We ran r2SCAN on the (010) surface of monoclinic Fr2Na3Br5 (C2/m) (7.0 Å slab) and found that its specific surface energy is 0.23 J/m^2.
When a substitutional Mn impurity at the B site in wurtzite BP (1 in every 36 substituted) is calculated with DD-r2SCANH, the theoretical max. energy gap near E_F is 0.516 eV, the theoretical energy separation between the highest filled and lowest empty states is 0.000 eV, the total spin magnetic moment of the cell is 4 μB and the largest local magnetic moment (spin contribution) is 3.623 μB. Experimentally, undoped BP (F-43m) has a band gap of 2.1 eV (indirect).
When the (110) surface of tetragonal Sc5IrPt4 (P4/mmm) (9.3 Å slab) is calculated with HSE06 (remark: doubtful: it includes the strain energy of another functional's geometry), the specific surface energy is 1.36 J/m^2.
When a neutral vacant Ag site in trigonal La3RhAg2In3 (P31m) (27-atom simulation cell) is calculated with PBEsol+DMFT, the maximum dynamically screened moment of a d shell in the paramagnetic state is 0.058 μB and the maximum instantaneous local moment of a d shell is 1.191 μB.
We ran r2SCAN+SOC on rhombohedral Ti2V3Ir (R-3m) and found that its average volume per atom is 14.8 A^3/atom.
When a neutral S vacancy (site 3 of 5) in a sheet of Sn2PtS5Se (27-atom cell, from the pure elements) is calculated with r2SCAN+SOC (remark: doubtful: it includes the strain energy of another functional's geometry), the energy of formation is 2.06 eV.
When the (010) surface of Y2Ni2Sn (Immm) (5.6 Å film) is calculated with r2SCAN+rVV10, the E_vac − E_F is 3.79 eV.
When the (10-10) surface of trigonal Nb5Mo4 (P-3m1) (7.8 Å slab) is calculated with r2SCAN+SOC (remark: doubtful: it includes the strain energy of another functional's geometry), the specific surface energy is 2.95 J/m^2.
We ran mBEEF on a substitutional Ni impurity at the Sc site in rock salt ScS (1 in every 16 substituted) and found that its electronic density of states near the Fermi level (within about 0.4 eV) is 0.509 states/eV per atom.
We ran r2SCAN+D3(BJ) on Ag2CuSn2 (Fmmm) and found that its electronic density of states near the Fermi level (within about 0.4 eV) is 0.333 states/eV per atom.
We ran HSE06 on the (0001) surface of corundum-type In2O3 (4.9 Å slab) and found that its specific surface energy is 1.26 J/m^2.
We ran PBEsol on Zn4S3Se (Cm) and found that its 50th-percentile optical transition energy is 5.881 eV.
We ran LDA on neutral Na on the Li site in tetragonal NaLiBa2H6 (P4/mmm) (40-atom host supercell, chemical potentials taken from the elemental phases) (remark: doubtful: it includes the strain energy of another functional's geometry) and found that its energy of formation is 0.75 eV.
We ran r2SCAN on the (100) surface of monoclinic Al5P2As3 (C2) (17.7 Å slab) and found that its specific surface energy is 1.68 J/m^2.
We ran r2SCAN+D3(BJ)-ATM on the (11-20) surface of hexagonal NbMoRuC (P-6m2) (4.5 Å slab) and found that its E_vac − E_F is 3.93 eV.
When the (11-20) surface of Ni5Cu (P-6m2) (4.9 Å film) is calculated with PBEsol, the mean nearest-neighbour (NN) spacing is 2.370 angstrom, the vertical distance between the film's topmost and bottommost nuclei is 3.615 angstrom and the smallest interatomic separation is 2.363 angstrom.
When a substitutional Li impurity at the Au site in rhombohedral Y3Au2Al7 (R-3m) (16.7% Li doping) is calculated with SCAN, the electronic density of states near the Fermi level (within about 0.4 eV) is 0.347 states/eV per atom.
When a substitutional P impurity at the As site (3-fold site) in hexagonal MoNiAs (P-62m) (1 in every 9 substituted) is calculated with r2SCAN, the a-axis lattice constant is 5.961 angstrom, the cell parameter along the c axis is 3.867 angstrom, the average bond length at the dopant site (3 nearest neighbors) is 2.208 angstrom and the volume change per atom is -1.005 %.
We ran PBEsol on the (010) surface of CaPtAl (Pbcm) (3.8 Å film) and found that its electronic density of states near the Fermi level (within about 0.2 eV) is 0.608 states/eV per atom.
We ran SevenNet-0 (machine-learned potential) on a neutral vacant O site (next to 1 Sn and 1 Ti) in trigonal Ba3Ti2SnO9 (P-3m1) (30-atom host supercell, chemical potentials taken from the elemental phases) and found that its energy of formation is 3.65 eV.
When the (100) surface of orthorhombic Mg8Pd2Sn3 (Cmmm) (4.3 Å slab) is calculated with r2SCAN+rVV10, the E_vac − E_F is 3.60 eV.
When a neutral N vacancy (next to 6 Ta) in Ta3V2CN4 (P-6m2) (40-atom cell) is calculated with PBEsol+DMFT, the maximum dynamically screened moment of a d shell in the paramagnetic state is 0.218 μB and the maximum instantaneous local moment of a d shell is 1.733 μB.
We ran r2SCAN on neutral Rh on the Ru site in tetragonal RuRh2Al3 (P4/mmm) (24-atom simulation cell) and found that its mean outward NN displacement Δr around the defect is 0.017 angstrom and its greatest distance moved by any host atom is 0.020 angstrom.
We ran GFN1-xTB (tight binding) on a substitutional B impurity at the C site (site 3 of 7) in monoclinic SiC (Cm) (7.14% B doping) and found that its electronic density of states near the Fermi level (within about 0.4 eV) is 0.049 states/eV per atom.
When monoclinic Hf2Ta2Te3SSe4 (Cm) is calculated with vdW-DF3-opt2 (remark: doubtful: it includes the strain energy of another functional's geometry), the HfTaS2Se2–HfTaTe2Se2 mixing energy (P2/m endmembers as reference) is 4.753 meV/atom.
We ran MS-B86bl on a neutral vacant W site in tetragonal Ta3W2Fe (P4/mmm) (24-atom simulation cell) and found that its electronic density of states near the Fermi level (within about 0.4 eV) is 0.764 states/eV per atom, its spin polarisation of the electronic states near the Fermi level is 12.21 %, its total spin magnetic moment of the cell is 2.854 μB and its largest local magnetic moment (spin contribution) is 1.415 μB.
We ran r2SCAN+SOC on the (100) surface of orthorhombic BaS3 (Aea2) (10.3 Å slab) and found that its theoretical minimum direct band gap is 1.411 eV. Measurements on BaS3 (P-421m) find an optical gap of 2.6 eV (give or take 0.1, at room temperature, from a Tauc plot of transmittance, on a polycrystalline film).
When tetragonal CsRbNa2Se2 (P4mm) is calculated with HSE06, the theoretical electronic band gap is 2.89 eV.
When BeZn3Se2S2 (Cmm2) is calculated with HSE06, the average volume per atom is 19.9 A^3/atom.
When MgHf3N (Cmcm) is calculated with PBEsol, the average volume per atom is 17.4 A^3/atom.
When the (100) surface of tetragonal TiRu4Ge3 (I4/mmm) (8.5 Å slab) is calculated with MACE-MPA-0 (machine-learned potential), the specific surface energy is 1.57 J/m^2.
When the (10-10) surface of hexagonal Sr5Mg (P-62m) (12.1 Å slab) is calculated with HSE06, the E_vac − E_F is 2.53 eV.